Computed values

orthorhombic germanium(II) sulfide; r²SCAN-L; unit-cell parameter a: 10.920 angstrom; cell length b: 3.592 angstrom; lattice constant c: 4.564 angstrom [measured: a = 10.44, b = 3.65, c = 4.3 Å (diffraction, on the paper's own axes)]